First-principles data

At the r²SCAN level, BrCs2I (No. 123) shows a ΔHf of -2.00 eV/atom.

According to PBE, ScInN2 (C2/m) (remark: doubtful) has a me* of 0.18 m₀.

At the PBE level, CoFe2MnNi8 (No. 25) (-1.2% uniaxial strain along [010]) shows a net magnetization of 1.30 Bohr magnetons per atom.

At the PBEsol level, rock-salt IRb (No. 225) shows a me* of 0.33 m₀. Experiment gives IRb (Fm-3m) an electron mass of 0.365 mₑ (the bare band mass, the polaron's being 0.72).